DFT results

Calculations on B₅PAs₂Sb₂ [I-4m2] with r2SCAN yield a computed band gap of 0.69 eV. With HISS, we obtain for C₁₄H₂₄Sn₂ [C2/m] (cell parameters taken from C₁₄H₂₄Ge₂) a computed band gap of 5.96 eV. With WC, we obtain for SnCdSSe [P2/m] a computed band gap of 0.00 eV. Calculations on ZnSeO₄ (zinc selenate) [I4₁/a] with LDA yield a computed band gap of 2.08 eV. Calculations on ordered Hg₀.₅Zn₀.₅Se [Ima2] with HSE06 yield a computed band gap of 0.87 eV. With PBEsol, we obtain for CoAu5In2Bi2 [P3m1] (at 2 GPa) a computed band gap of 0.00 eV. Calculations on PtCo3Al4 [P4/mmm] with vdW-DF3-opt1 yield a computed band gap of 0.00 eV. With evGW0@r2SCAN, we obtain for Cu₂CdSnS₂Se₂ [Pc] a computed band gap of 0.35 eV. Calculations on W₃Ru₂ [R-3m] with HISS yield a computed band gap of 0.00 eV. With PBEsol+DMFT, we obtain for BaMn₂In₂ [I4/mmm] a computed band gap of 0.00 eV. Calculations on Mg4CdHgZn2Se8 [Pm] with HSE12 yield a computed band gap of 2.15 eV. Calculations on Mg₂CoZn₃ [R-3m] (+3.6% shear deformation between [11-20] and [1-100]) with r2SCAN+rVV10 yield a computed band gap of 0.00 eV. Calculations on Ni₃CoSn₃ [Cm] with HSE06 yield a computed band gap of 0.00 eV. Calculations on HfTaSnTe6 [P3m1] (+1% uniaxial strain along [11-20]) with MVS yield a computed band gap of 0.00 eV. With rev-vdW-DF2, we obtain for Lu₂Br₅ [P2₁/m] a computed band gap of 0.00 eV. Calculations on B4NP2As [P3m1] (at 5 GPa) with HSE06 yield a computed band gap of 0.65 eV. Calculations on ordered Sc₀.₃₇₅Ga₀.₁₂₅Al₀.₅N [Cm] (biaxially strained by +2% in the (010) plane, cell otherwise fixed) with HSE06 yield a computed band gap of 4.18 eV. Calculations on Ru₃Co₄Sn₂ [P-3m1] (cell parameters taken from Fe₃Co₄Sn₂) with PBEsol yield a computed band gap of 0.00 eV. With r2SCAN, we obtain for Hf2C [P-3m1] a computed band gap of 0.00 eV. Calculations on Hf₄Se [Pm-3m] with N12-SX yield a computed band gap of 0.00 eV. Experimentally, unstrained SnS (Pnma) has a band gap of 1.01 eV (powder, diffuse reflectance spectroscopy). Calculations on β-SnS [Cmcm] (+1.6% uniaxial strain along [010], other dimensions held) with HSE06 yield a computed band gap of 0.59 eV. Calculations on LaAu₄Al₃ [P4/mmm] with HISS yield a computed band gap of 0.00 eV. Calculations on Si₄CGe₃ [P3m1] with LDA yield a computed band gap of 0.00 eV. Calculations on an isolated sheet of ordered MoSe₀.₇₅Te₁.₂₅ with LDA yield a computed band gap of 0.00 eV. Calculations on C4Br4S3 [P-1] (+0.75% biaxial strain in the (010) plane) with DSH yield a computed band gap of 4.05 eV. Calculations on TiSi3NbC5 [P3m1] with HSE06 yield a computed band gap of 0.00 eV. In the lab, unstrained MoP2 (orthorhombic Cmc21) shows a band gap of 0 eV (metallic, no gap). With PBEsol, we obtain for MoP₂ (molybdenum diphosphide) [Cmc2₁] (ε_[100] = +0.75%, uniaxial) a computed band gap of 0.00 eV. Calculations on SnPtS₃Te [P3m1] (ε_[11-20] = +0.8%, uniaxial) with vdW-DF3-opt1 yield a computed band gap of 0.00 eV. Calculations on Rb₂TeO₂F₄ [I4/m] (ε_[100] = -2.25%, uniaxial) with GW (G₀W₀@r2SCAN) yield a computed band gap of 7.48 eV. With PBEsol, we obtain for Mo₄GaPbC₂ [P-6m2] a computed band gap of 0.00 eV. Calculations on HgTl₄P₄Te [R3m] with HSE06 yield a computed band gap of 0.00 eV. Calculations on Sn₂PSe₂ [R-3m] (ε_[11-20] = +1.6%, uniaxial) with r2SCAN+rVV10 yield a computed band gap of 0.00 eV.